Simulation summary

orthorhombic In₂SnSe₄ [No. 62]; HSE06 hybrid DFT; calculated band gap 1.1 eV
tetragonal Zn₄O₃S [No. 121]; r2SCAN meta-GGA; bulk modulus 126 GPa
monoclinic Ge(SeO₃)₂ [No. 14]; r²SCANh; electronic permittivity 3.19; lowest optical vibration at Γ 79 cm⁻¹; highest vibration at Γ, with the longitudinal shift 886 cm⁻¹
tetragonal yttrium platinum borocarbide (YPt₂B₂C) [No. 139]; the Boltzmann equation for a metal (on r²SCAN's electron-phonon coupling, with PBEsol's spin-orbit correction); mean free path of electrons at 300 K in r2SCAN, with any correction for spin-orbit coupling 3.3 nm; phonon-limited resistivity at 300 K 50.75 μΩ cm; resistivity at 300 K of a square wire 8 nm wide in r2SCAN, with any correction for spin-orbit coupling 68.9 μΩ cm; Drude lifetime of the electrons at 300 K in r2SCAN, with any correction for spin-orbit coupling 4.1 fs; ratio of the highest to the lowest resistivity by direction in r2SCAN, with any correction for spin-orbit coupling 1.18; phonon-limited resistivity at 300 K along the best direction in r2SCAN, with any correction for spin-orbit coupling 48.19 μΩ cm
Ho6IrO12 [R-3]; r2SCAN meta-GGA; formation energy -3.3 eV per atom
C54-titanium disilicide; phonons alone in r²SCAN, at 300 K; mean free path of electrons at 300 K in r2SCAN, with any correction for spin-orbit coupling 12.2 nm; phonon-limited resistivity at 300 K 11.13 μΩ cm [expt.: resistivity 16.9 μΩ cm (orthorhombic)]
orthorhombic UWO₅ [No. 17]; r2SCAN meta-GGA (remark: without scattering by electrons or spins); lattice thermal conductivity along a at 300 K by the Boltzmann equation in r2SCAN 11.27 W/(m K); lattice thermal conductivity along b at 300 K by the Boltzmann equation in r2SCAN 7.76 W/(m K); lattice thermal conductivity along c at 300 K by the Boltzmann equation in r2SCAN 9.40 W/(m K); mean lattice thermal conductivity with one isotope of each element at 300 K by the Boltzmann equation in r2SCAN 9.50 W/(m K); lattice thermal conductivity in its best direction at 300 K by the Boltzmann equation in r2SCAN 11.27 W/(m K)
orthorhombic ordered Mg₀.₅Zn₀.₅S [No. 33], temperature: 300; Boltzmann equation in the hybrid HSE06; mean lattice thermal conductivity in HSE06 at 300 K 12.7 W/(m K); lattice thermal conductivity in its worst direction at 300 K by the Boltzmann equation in HSE06 12.20 W/(m K); ratio of the best direction's lattice thermal conductivity to the worst's at 300 K by the Boltzmann equation in HSE06 1.09; mean width of the phonons, as a share of their frequency, at 300 K by the Boltzmann equation in HSE06 1.03 %; share of the lattice thermal conductivity that is tunnelling between modes at 300 K by the Boltzmann equation in HSE06 1.36 %
ilmenite-type manganese metagermanate(0001); r2SCAN meta-GGA; surface energy 0.8 J/m²
tetragonal TbMnSi [No. 129]; r²SCAN+DMFT at 600 K with a fixed double counting (remark: 4f levels left out); daylight transmittance of a metal's 10 nm film by DMFT 31 %; paramagnet's gap in DMFT's optics 0.0 eV; weight of the conductivity under 0.5 eV by DMFT, as a share of the bands' 63 %; absorption coefficient at 5000 nm by DMFT 22.1 per μm; reflectance at 5000 nm by DMFT 80 %; solar absorptance of a flat surface by DMFT 47.6 %
monoclinic Ge₂Te₃ [No. 12]; r²SCAN+rVV10; net magnetic moment 0.0 μB per atom
monoclinic MgHf₅N₆ [No. 12]; r²SCAN, for the best-conducting or the mean polarisation; energy of the lowest plasmon for the best-conducting or the mean polarisation 2.98 eV
rhombohedral TlLuTe₂ [No. 166]; r²SCAN+rVV10; density 7.99 g/cm³; energy above competing phases -50 meV/atom; cohesive energy 4.14 eV/atom [expt.: density 7.73 g/cm³ (α-NaFeO2 type, X-ray density)]
L21 Cu₂TiAl; r2SCAN meta-GGA; volume 13 Å³ per atom [expt.: volume 13.66 Å³/atom (diffraction)]
CuIn2AsS2 [I-4m2]; r²SCAN+rVV10; formation energy -0.5 eV per atom
NaCl-type praseodymium nitride; r2SCAN meta-GGA (remark: 4f moments left out); net magnetic moment 0.0 μB per atom
CdBiAs [P1]; Meep, on r²SCAN; wire-grid extinction ratio at 193 nm 8.9 dB; wire-grid transmittance at 193 nm 26 %
Sr4GaSi3 [Pmm2]; r²SCAN+rVV10; shear modulus 33 GPa; Young's modulus 80 GPa
Ag2CdGeTe3S [Cm]; r2SCAN meta-GGA; electron-phonon coupling λ with 0.05 holes per atom in r2SCAN 0.221; logarithmic mean energy of the phonons that couple with 0.05 holes per atom in r2SCAN 6.3 meV; superconducting temperature by anisotropic theory with 0.05 holes per atom in r2SCAN 0.0 K; superconducting temperature with 0.05 holes per atom in r2SCAN 0.0 K
monoclinic Sr₅Cr₅O₁₄ [No. 8]; r2SCAN meta-GGA; largest atomic moment 2.24 μB; magnetisation 0.00 T; size of the spin polarisation at Fermi level 91 %; lead of parallel spins over the best other order -78 meV per magnetic atom
AuPO4 [C2/c]; DD-r²SCANH with spin-orbit coupling; excess of the least direct gap over the band gap by DD-r2SCANH 0.01 eV
orthorhombic manganese uranate (MnUO₄) [No. 74]; r²SCAN+U; lowest optical vibration at Γ 41 cm⁻¹
MgFeCr4O8 [F-43m]; r2SCAN meta-GGA; density 4.76 g/cm³; energy above competing phases 5 meV/atom; cohesive energy 5.46 eV/atom
monoclinic SrZr₄Te₈ [No. 12]; r²SCAN+rVV10; bulk modulus 29 GPa